Simulation summary

HSE06 gives KYS$_2$ in P6$_3$/mmc, No. 194 (lattice parameters set to RbYS$_2$ values) a calculated E$_g$ of 3.37 eV. Measurements on KYS2 (R-3m) find a band gap of 4.01 eV (doped, band edge in photoluminescence excitation).
r2SCAN predicts that Ba$_2$Nb$_2$O$_7$ in C2/m, No. 12 (+1.5% [010] uniaxial strain) has a calculated E$_g$ of 4.79 eV.
TASK gives Lu$_2$S$_2$Te in Immm, No. 71 (lattice parameters set to Sc$_2$S$_2$Te values) a calculated E$_g$ of 2.03 eV.
PBEsol predicts that Cu$_2$NiPt in P4/mmm, No. 123 has a calculated E$_g$ of 0.00 eV.
r2SCAN+D3(BJ)-ATM predicts that body-centered tetragonal ZnO has a calculated E$_g$ of 1.22 eV. Experimentally, ZnO (wurtzite, P63mc) has a band gap of 3.37 eV (bulk).
DD-r2SCANH gives Cs$_2$Rb$_2$MgCd$_3$P$_4$ in Fmm2, No. 42 a calculated E$_g$ of 1.75 eV.
r2SCAN+rVV10 gives MgHg3S2Te2 in R3m a calculated E$_g$ of 0.00 eV.
HSE06 gives Li2PtH6 in Fm-3m (+1.2% biaxial strain in the (001) plane) a calculated E$_g$ of 3.91 eV.
PBEsol gives In2Al3P5 in I-4m2 a calculated E$_g$ of 1.47 eV.
HISS+SOC gives Sr$_2$CdPbTe$_4$ in P2/m, No. 10 a calculated E$_g$ of 1.62 eV.
GW (G0W0@PBE) predicts that MgCdZn3O5 in R3m has a calculated E$_g$ of 1.41 eV.
LDA predicts that CSi$_3$ in Fmm2, No. 42 has a calculated E$_g$ of 0.00 eV.